formula & space group & case & method & remark & result & expt. \\
\hline
fluorite-type nickel disilicide & - & Re incorporated on the Ni sublattice, 1-in-8 replacement & r2SCAN & - & energy of substitution 1.2 eV & - \\
CsCl-type neptunium monotelluride & - & (110) facet, slab thickness = 13.1 Å & PBEsol & - & net magnetization 2.4 Bohr magnetons per atom & - \\
MgCu2-type terbium dialuminide & - & - & PBEsol & - & DOS near E_F (about ±0.4 eV) 2.404 states/eV per atom; spin polarization around the Fermi energy -78.13 %; maximum local spin moment 6.049 μB & - \\
tetragonal SnIn₂Ag₂ & P4/mbm & (100) facet, slab thickness = 12.3 Å & r2SCAN & doubtful & DOS near E_F (about ±0.2 eV) 0.381 states/eV per atom & - \\
CeRu2CP & Cmcm & - & PBEsol & - & lattice parameter a 3.819 Å; length of lattice vector b 10.96 Å; lattice constant c 7.002 Å; theoretical density 8.736 g/cm3; average nearest-neighbor distance ⟨d_NN⟩ 2.137 Å; average distance from Ce to its 4 nearest neighbors 2.646 Å & a = 3.89 Å (on the paper's own axes) \\
trigonal Ni₂PtCo₃ & P3m1 & (112̄0) facet, slab thickness = 5.1 Å & HSEsol & - & calculated energy band gap 0.0 eV & - \\
tetragonal Al₂ZnTa & P4/mmm & neutral Ta antisite on the Al site, 32 atoms/cell & HSE06 & - & DOS near E_F (about ±0.4 eV) 0.307 states/eV per atom & - \\
monoclinic CuYSi₃ & P2/m & - & PET-MAD-S 1.6 (machine-learned potential) & - & wavenumber of the lowest-lying optical phonon at the Brillouin zone centre (negative if imaginary) 93.96 cm-1 & - \\